Calculated properties

* NbP (niobium phosphide) in I4_1md, -1% axial strain in the [110] direction: GGA-PBEsol theoretical band gap 0.00 eV [measured: unstrained NbP (I41md): band gap 0 eV (a metal, no gap)]
* Mg3HgS4 in P3m1: r²SCAN theoretical band gap 1.70 eV
* In7AlP2As6 in Pm, at 4 GPa: DFT-LDA theoretical band gap 0.34 eV
* zinc-blende gallium nitride in F-43m: GGA-PBEsol theoretical band gap 1.50 eV [measured: band gap 3.3 eV (cubic)]
* ordered Ge0.25Si0.75 in Cmcm: HSE06@PBE theoretical band gap 1.04 eV
* Pt2Pd3RuSi3 in Pm, -2.25% uniaxial strain along [100]: vdW-DF theoretical band gap 0.00 eV
* Sc2TaBiN4 in P-6m2, +3% uniaxial strain along [1-100], other dimensions held: GGA-PBE theoretical band gap 0.00 eV
* NaSnP in P63mc: HSE theoretical band gap 1.18 eV [measured: optical gap 0.95 eV (from a Tauc plot for an indirect gap, at an unstated temperature, by diffuse reflectance)]
* Cs4GaVAs4 in I222, -2.4% biaxial strain in the (010) plane: GGA-PBEsol theoretical band gap 0.00 eV
* ScInO3 (scandium indium oxide) in R3c, in the unit cell of ScBiO3: HSE03 theoretical band gap 3.27 eV
* Zr2Ti3N5 in I4/mmm, +1.5% biaxial strain in the (001) plane, other dimensions held: r²SCAN theoretical band gap 0.00 eV
* Zn3SSeTe in P3m1, -1.5% biaxial strain in the (0001) plane: r2SCANh theoretical band gap 1.42 eV